* tetragonal MgCuP [P4/nmm, #129], (001) slab, 6.1 Å film: HSE06 theoretical lowest direct bandgap 0.892 eV
* orthorhombic CaAg$_2$GeF$_8$ [Cmmm, #65]: PBEsol+D3 theoretical lowest direct bandgap 1.718 eV
* tetragonal yttrium tantalate (YTaO$_4$) [I4$_1$md, #109], (110) slab, 12.2 Å film: GW (G0W0 from PBEsol) theoretical lowest direct bandgap 5.654 eV; vs measured: bulk YTaO4 (C2/c): band gap 5.0 eV (transmittance)
* Sn2Ge3Se4Te [Cm]: HSE06 theoretical lowest direct bandgap 0.521 eV
* monoclinic InPS$_2$Se$_2$ [C2, #5], (100) slab, 14.7 Å film: r2SCAN theoretical lowest direct bandgap 2.058 eV
* cubic barium fluoride, (110) slab, 6.5 Å film: HISS+SOC theoretical lowest direct bandgap 7.901 eV; vs measured: bulk BaF2 (fluorite, Fm-3m): smallest direct gap 11.0 eV (single crystal, Γ15-Γ1 interband transition, above exciton peak, reflection spectra)
* tetragonal BaHAt [P4/nmm, #129], (100) slab, 9.4 Å film: HSE06 theoretical lowest direct bandgap 3.702 eV
* triclinic BaV$_2$F$_{12}$ [P1, #1], sheet, 1 layer: vdW-DF theoretical lowest direct bandgap 3.186 eV
* monoclinic CsMgTlTe$_2$ [C2/m, #12], (010) slab, 7.0 Å film: HSE06 theoretical lowest direct bandgap 2.370 eV
* orthorhombic sodium tetrafluoroaluminate (NaAlF$_4$) [Cmcm, #63], (110) slab, 10.6 Å film: r2SCAN theoretical lowest direct bandgap 7.143 eV
* orthorhombic ordered CdSe$_{0.5}$Te$_{0.5}$ [Pmc2$_1$, #26]: r2SCAN theoretical lowest direct bandgap 1.023 eV
* CdZnS2 [P-4m2], (100) surface, 9.8 Å film: PBEsol theoretical lowest direct bandgap 1.782 eV